First-principles data

In3GaP4 [P-4m2, tetragonal] by PBEsol → bulk modulus 70 GPa
Ru2GeSi [Fm-3m, cubic] by PBEsol → bulk modulus 259 GPa
WTiC [I-4m2, tetragonal] by PET-OMAD-S (machine-learned potential) → bulk modulus 208 GPa
RuCoAl2 [P4/mmm, tetragonal] by PBE → bulk modulus 188 GPa
defect chalcopyrite mercury gallium sulfide by PBEsol → bulk modulus 41 GPa [experiment: bulk modulus 48.1 GPa (defect chalcopyrite, powder, high-pressure experiment)]
zinc blende ZnS [F-43m, cubic], 6 GPa by PBEsol → bulk modulus 106 GPa [experiment: ZnS (sphalerite, F-43m) at ambient pressure: bulk modulus 76.9 GPa]
HfSc3N4 [Pm-3m, cubic] by PBEsol → bulk modulus 238 GPa
L12 Cu3Pt by PBEsol → bulk modulus 198 GPa
HfTiH4 [P4/mmm, tetragonal] by LDA → bulk modulus 160 GPa
δ-HAlO2 [Pmn21, orthorhombic] by PBEsol → bulk modulus 180 GPa [experiment: bulk modulus 152 GPa (powder, static compression)]
NaZnAs [P4/nmm, tetragonal] by PBEsol → bulk modulus 43 GPa
HfNbCN [P3m1, trigonal] by PBEsol → bulk modulus 290 GPa
Cu3Ni [P-6m2, hexagonal] by PET-OMAD-S (machine-learned potential) → bulk modulus 168 GPa
scheelite-type zirconium(IV) silicate by PBEsol → bulk modulus 244 GPa [experiment: ZrSiO4 (phase not stated): bulk modulus 228 GPa]
KLi2Sb [Fm-3m] by PBEsol → bulk modulus 26 GPa
lead monotelluride [Fm-3m, cubic], cell parameters taken from BaTe by PBEsol → bulk modulus 13 GPa [experiment: unstrained PbTe (rock-salt, Fm-3m): bulk modulus 41 GPa]
TaNbN2 [P-6m2, hexagonal] by PBEsol → bulk modulus 350 GPa
Pb2CdTe3 [P-3m1, trigonal] by PET-OMAD-S (machine-learned potential) → bulk modulus 43 GPa
half-Heusler MgCuBi by PET-OMAD-S (machine-learned potential) → bulk modulus 59 GPa
tantalum monophosphide [I41md, tetragonal], 8 GPa by PET-OMAD-S (machine-learned potential) → bulk modulus 236 GPa [experiment: TaP (I41md) at ambient pressure: bulk modulus 225 GPa (synchrotron XRD in a diamond anvil cell)]
Ca3Sb2 [P-3m1] by PBEsol → bulk modulus 36 GPa
rock salt scandium(III) nitride [Fm-3m, cubic] by PBE → bulk modulus 203 GPa [experiment: bulk modulus 221 GPa (powder, synchrotron XRD in a diamond anvil cell to 53.9 GPa)]
Mg2SiGeO6 [R3, rhombohedral] by PET-OMAD-S (machine-learned potential) → bulk modulus 184 GPa
defect chalcopyrite zinc selenogallate by PET-OMAD-S (machine-learned potential) → bulk modulus 41 GPa [experiment: ZnGa2Se4 (defect stannite, I-42m): bulk modulus 47 GPa (powder, 300 K, high-pressure X-ray diffraction)]